Calculated properties

Si2GeN4 (P21/m), O substituting for N (site 3 of 4), 1 in 16 / PBE / lattice parameter a 7.844 Å / b-axis length 2.975 Å / unit cell dimension c 7.888 Å / ⟨d⟩ from the doped site to its 3 NNs 1.889 Å / volumetric strain based on volume per atom 1.414 %
SrRuO3 (Pnma) / PBE+rVV10L (remark: doubtful: it includes the strain energy of another functional's geometry) / enthalpy of formation -1.86 eV per atom
Sc2Pt (Pnma), (001) surface, 12.4 Å film / PBE / electron work function 3.11 eV
wurtzite GaSb (P63mc), (10-10) surface, 11.2 Å film / PBEsol / average nearest-neighbor distance 2.618 Å / film thickness t from the outermost nuclear positions 9.295 Å / smallest interatomic separation 2.571 Å
rhombohedral Ge1 Pb1 (R-3m) / LDA / density of states within about 0.2 eV of the Fermi energy 0.434 states/eV per atom / ⟨v_F⟩ 10.45 10⁵ m/s
rhombohedral Bi2 Fe1 La1 O6 (R3) / r2SCAN+rVV10 / maximum local spin moment 4.080 μB
double perovskite Cs2KAgF6, rubidium atom occupying a potassium lattice site, 1 in 4 / PET-OMat-S (machine-learned potential) / energy of substitution 0.25 eV
rhombohedral Cd1 O6 Ti2 Zn1 (R3), substitutional Cu impurity at the Zn site (Cu_Zn), 1 in 4 / PBEsol / total spin moment m_s of the cell 1 μB / maximum local spin moment 0.601 μB
orthorhombic Ag1 Cu1 Pt1 Zn1 (Pmm2), (110) facet, 11.2 Å film / PBEsol / density of states within about 0.2 eV of the Fermi energy 0.382 states/eV per atom
rhombohedral Bi2Te3 (bismuth telluride) (R-3m), 2D sheet, 1 layer / PBE+D3(BJ) / cleavage energy 0.47 J/m2
MoTe2 (P21/m) / PBE+D3(BJ) / cell volume per atom 24.0 Å3/atom [experiment: MoTe2 (P63/mmc): volume 24.96 Å³/atom (diffraction)]
triclinic C1 Si7 (P-1), substitutional B impurity at the C site (B_C), 1 in 4 / GFN1-xTB (tight binding) / density of states within about 0.4 eV of the Fermi energy 0.169 states/eV per atom
La2AuZn (P4/mmm) / PET-OMat-S (machine-learned potential) / VRH shear modulus G 19.39 GPa / Young's modulus (Voigt–Reuss–Hill average) 51.65 GPa / elastic constant C11 81.59 GPa / elastic constant C12 44.86 GPa / elastic constant C13 40.26 GPa / elastic constant C33 57.18 GPa
orthorhombic Cu1 O3 Pb1 Sr1 (Imm2), (100) facet, 5.3 Å film / PBEsol / density of states within about 0.2 eV of the Fermi energy 0.289 states/eV per atom
TaN (tantalum nitride), film, in (10-10) orientation,, about 7 Å thick, with Ru for the outermost Ta / revPBE / density of states within about 0.2 eV of the Fermi energy 0.421 states/eV per atom
Bi2 In1 Sb1 Te6, neutral vacancy on the Bi sublattice (V_Bi) (site 1 of 2) in a sheet, 20-atom cell / PBEsol+D3(BJ) (remark: doubtful) / electron work function 5.30 eV
monoclinic Cd6 S2 Se1 Te3 (Cm) / PBE (remark: doubtful: it includes the strain energy of another functional's geometry) / alloy formation enthalpy from the Cm parent compounds Cd6S5Se and Cd6Te5Se 18.55 meV atom⁻¹
monoclinic Al3 As5 In2 (Cm) / PBE+D3 / calculated largest energy gap near the Fermi level 0.745 eV / calculated highest occupied to lowest unoccupied eigenvalue gap 0.745 eV
monoclinic Hf1 S2 Se2 Zr1 (C2/m) / GLLB-SC / calculated energy gap 0.92 eV
3R-molybdenum diselenide (R3m), 2D sheet, 1 layer / r2SCAN+rVV10 (remark: doubtful: it includes the strain energy of another functional's geometry) / enthalpy of formation -0.68 eV per atom
1T-hafnium diselenide, substitutional Sb impurity at the Se site (Sb_Se), 1 in 18 / PBE+D3(BJ) (remark: doubtful) / total spin moment m_s of the cell 0.240 μB / maximum local spin moment 0.036 μB
BaHfS3 (P3m1), (11-20) surface, 4.4 Å film / PBE0@PBE / ionization potential 6.44 eV
orthorhombic Ag1 Cu2 Pt1 (Pmm2), (110) facet, 6.6 Å film / PBEsol / surface energy 1.41 J/m2
tetragonal Bi1 Ga2 Se4 (P4/nnc), neutral vacancy on the Bi sublattice (V_Bi), 28-atom cell / PBEsol (remark: doubtful: the moment doesn't fit the electron count, so bands are partly filled on this k-mesh) / total spin moment m_s of the cell 0.778 μB / maximum local spin moment 0.077 μB
tetragonal Li3PS4 (lithium thiophosphate) (I-42m), (100) facet, 11.1 Å film / PBEsol0 / calculated energy gap 4.04 eV
CoTa2O6 (P42/mnm), neutral Co-on-Ta antisite, 36-atom cell / r²SCAN / mean outward displacement of first-shell atoms from the defect site 0.068 Å / maximum displacement of a host atom from its unrelaxed position 0.156 Å
moncheite (platinum ditelluride), (10-10) facet, 7.0 Å film / PBEsol / electron work function 4.84 eV [experiment: PtTe2 (1T, P-3m1): work function 4.65 eV (single crystal, (001) face, ultraviolet photoelectron spectroscopy)]
In2GaAl2P5 (Cm), (010) surface, 4.0 Å film / PBEsol / ionization potential 5.70 eV
GeSiN2O (Cm), Ga substituting for Si, 25% Ga / LDA (remark: doubtful: the run may have ended in a false, metastable or unconverged electronic or spin state) / total spin moment m_s of the cell 0.010 μB / maximum local spin moment 0.003 μB
rhombohedral C2 Ge3 Si3 Sn2 (R3m) / LDA / softest optical mode frequency at q = 0 (negative if unstable) 31.29 cm^-1
tetragonal As2 Ba1 Mn1 Nb1 (I-4m2), (100) facet, 6.0 Å film / PBEsol (remark: doubtful) / net magnetization 0.34 μB per atom
1T-TiS2 (P-3m1), neutral Ti vacancy, under +1.5% of biaxial strain in the (0001) plane, 27-atom cell, Ti-rich / SevenNet-l3i5 (machine-learned potential) (remark: doubtful: it includes the strain energy of another functional's geometry) / formation enthalpy 6.21 eV